Calculated properties

formula, space group, case, lab value, functional, remark, result
MoO2I2, C2/c, pressure: 6 GPa, -, rVV10, -, electronic DOS in a window of about ±0.2 eV centered on the Fermi energy 0.190 states/eV per atom
Nb2InK3O8, P-3m1, -, -, B3LYP+SOC, -, theoretical band gap 6.10 eV
H, I4/mmm, pressure: 1 GPa, H2 (P63/mmc) at ambient pressure: band gap 14.5 eV (vacuum-ultraviolet absorption), HSE06+D3, doubtful: two programs disagree under rVV10, theoretical band gap 9.94 eV
Hf4CN3, Pmmm, -, -, LDA, -, electronic DOS in a window of about ±0.2 eV centered on the Fermi energy 0.282 states/eV per atom
ordered BaGaTa0.5Nb0.5O5, P-1, -1.2% (001) biaxial strain, -, HSE06, -, "theoretical direct gap E_g,dir 4.815 eV"
SnB2TiS6, R-3, -0.5% biaxial strain in the (0001) plane, -, PBEsol, without LO-TO splitting, highest Γ-point phonon frequency 818 1/cm
Mo4S3SeTe4, P3m1, -, -, r2SCAN+rVV10, -, bulk modulus K 45 GPa
CuPd3Mn4, P4/mmm, -, -, PBEsol, not the ground state, net magnetic moment μ 2.11 μ_B/atom
NaH, Fm-3m, -, -, PBEsol, -, Hill-averaged Poisson ratio 0.172; polycrystalline longitudinal elastic wave velocity v_l 5.961 km/s; polycrystalline shear wave velocity 3.753 km/s; Debye temperature derived from elastic moduli 513.4 K
GaAl2InSc2N6, Pm, -, -, r2SCAN+D3(BJ)-ATM, -, theoretical band gap 2.08 eV
BiTaNa2O6, R3, +1.6% (0001) biaxial strain, -, PBEsol, without LO-TO splitting, highest Γ-point phonon frequency 785 1/cm
CuTiGeSi, P4/nmm, -, -, PBEsol, -, electronic DOS in a window of about ±0.2 eV centered on the Fermi energy 0.500 states/eV per atom; polycrystalline shear modulus in the Voigt-Reuss-Hill approximation 89.01 GPa; VRH Young's modulus 219.3 GPa; C11 233.6 GPa; C12 102.0 GPa; C13 86.99 GPa
Si5C3, I-42m, [001] axis strained uniaxially by -1.5%, -, SevenNet-l3i5 (machine-learned potential), -, total energy per atom referenced to zero strain 1.282 meV/atom; σ_uniaxial (tensile > 0) -2.131 GPa
Ti3TaC2N2, P3m1, -, -, r2SCAN, -, cell volume per atom 10.6 A^3/atom
tetradymite-type Sb2SeTe2, R-3m, -, "volume 30.32 Å³/atom (302 K, diffraction)", optB88-vdW, -, cell volume per atom 31.6 A^3/atom
CdAgKSeS, P-1, -, -, HSE06, doubtful: it includes the strain energy of another functional's geometry, ΔH_mix relative to KAgCdSe2 (P2/c) and KAgCdS2 (P2/c) 0.097 meV/atom
GaAlNP, P3m1, on the lattice of GaAlNAs, -, PBEsol, -, lowest ω_opt(Γ) (< 0 if imaginary) 73.75 1/cm
Pb2Cs2O3, R-3m, -, -, LDA, -, effective mass of electrons 0.29 m_0
SnRuCoMn, Pmmm, -, -, HSE06, -, theoretical band gap 0.00 eV
Sc2O2S, Immm, -, "Sc2O2S (hexagonal, P63/mmc): formation enthalpy -1828 kJ/mol, or -3.789 eV/atom (298 K)", BLYP, doubtful: it includes the strain energy of another functional's geometry, formation energy -3.16 eV atom⁻¹
InAl2, C2/m, -, -, PET-OMat-S (machine-learned potential), -, bulk modulus K 47 GPa
GaPtPdTi, F-43m, in the unit cell of TiPdNiGa, -, r2SCAN, without LO-TO splitting, highest Γ-point phonon frequency 251 1/cm
Rb2H2Te, C2/c, -0.8% (100) biaxial strain, -, r2SCAN, without LO-TO splitting, highest Γ-point phonon frequency 4331 1/cm
Pt3Se6S2, P1, -, -, PBEsol, -, theoretical band gap 0.00 eV